Simulation summary

ordered W0.25Mo0.75Te2 (Pm) by rev-vdW-DF2 -> average volume per atom 26.9 Å³/atom
Cs2LiInCl6 (R-3m) by DFT (LDA) -> electron effective mass 0.72 mₑ
low-temperature 2H-barium manganite, uniaxial strain ∥ [0001]: +0.5% by DFT (PBEsol) -> average volume per atom 13.7 Å³/atom; vs lab value: unstrained BaMnO3 (P63cm): volume = 13.46 Å³/atom (diffraction)
CuBiCl4 (R-3m) by DFT (r2SCAN) -> enthalpy of formation -0.73 eV per atom
ScMoGa2 (Pmm2) by DFT (PBEsol) -> near-Fermi-level density of states (DOS, window half-width ≈ 0.2 eV) 0.707 states/eV per atom, average electron speed at the Fermi level 3.124 10⁵ m/s
fluorite-type tin dioxide by DFT (LDA) -> average volume per atom 10.6 Å³/atom; vs lab value: SnO2 (P42/mnm): volume = 11.91 Å³/atom (diffraction)
Ni3AgAl4 (Cmmm) by DFT (PBE) -> near-Fermi-level density of states (DOS, window half-width ≈ 0.2 eV) 0.325 states/eV per atom
LiAgCl2 (P4/mmm) by LDA+SOC -> electron effective mass 0.29 mₑ
Nb2TiVO8 (Pmmm) by DFT (LDA) -> spin polarisation of the electronic states near the Fermi level 42.98 %, largest local magnetic moment (spin contribution) 1.452 Bohr magnetons
ordered CuIn0.25Ga0.75O2 (P-3m1), (10-10) plane strained biaxially by -1% by optB88-vdW -> electron effective mass 0.51 mₑ
CsCl-type MgPd (Pm-3m), uniaxial strain ∥ [001]: +2% by EAM (force field) -> average volume per atom 17.9 Å³/atom; vs lab value: unstrained MgPd (Pm-3m): volume = 15.19 Å³/atom (diffraction)
TiVO4 (Pmmm) by CHGNet 0.3.0 (machine-learned potential) (remark: without LO-TO splitting) -> highest optical phonon frequency at Γ 673 cm⁻¹
Tl2VCS (P-6m2), nonmagnetic calculation by PW91 -> average volume per atom 20.3 Å³/atom
Ba2SnTiO6 (P4/mmm) by hybrid DFT (HSE06) -> calculated energy band gap 3.13 eV
LaYO3 (P3m1), +2.4% biaxial strain in the (0001) plane by DFT (PBEsol) -> calculated energy band gap 3.86 eV
ordered Sn1.5Ge0.5C (I-4m2), uniaxial strain ∥ [110]: +2% by DFT (r2SCAN) (remark: doubtful) -> near-Fermi-level density of states (DOS, window half-width ≈ 0.2 eV) 0.046 states/eV per atom
hexagonal molybdenum phosphide, (0001) plane strained biaxially by +1.2% by DFT (PBEsol) -> average volume per atom 14.4 Å³/atom; vs lab value: unstrained MoP (P-6m2): volume = 14.35 Å³/atom (diffraction)
MoAl (Cmmm), uniaxial strain ∥ [100]: +3% by PET-OMat-S (machine-learned potential) -> average volume per atom 15.4 Å³/atom
Sc2Zn3Sb4 (P-43m), P = 1 GPa by rSCAN -> calculated energy band gap 0.78 eV
Y2FeCo3B4 (C222), +3.6% uniaxial strain along [001] by PET-OMAD-S (machine-learned potential) -> energy relative to the unstrained structure 13.18 meV/atom, longitudinal stress in uniaxial tension (+) or compression (−) 10.06 GPa
InAlS3 (P6_3/mmc), uniaxial strain ∥ [11-20]: -0.5% by DFT (LDA) -> average volume per atom 20.0 Å³/atom
CdCl2 (cadmium chloride) (R-3m), [0001]–[1-100] shear strain: +3% by MACE-MPA-0+D3(BJ) (machine-learned potential) -> min. optical phonon freq. at Γ (imag. as negative) 118.4 cm⁻¹
Cr3Fe3GaBi (Pm) by DFT (PBEsol) -> enthalpy of formation 0.30 eV per atom
In4P3Sb (Amm2), +1.2% uniaxial strain along [010] by DFT (PBE) -> longest P bond length in the first coordination shell 2.672 Å, average lateral strain -0.323 %